Computed values

DFT-PBEsol gives antifluorite Li2S (Fm-3m) a mean atomic volume of 15 A^3/atom. Experiment gives it a volume of 15.62 Å³/atom (diffraction). r2SCAN+U gives NbMoCl6 (C2) a mean atomic volume of 26 A^3/atom.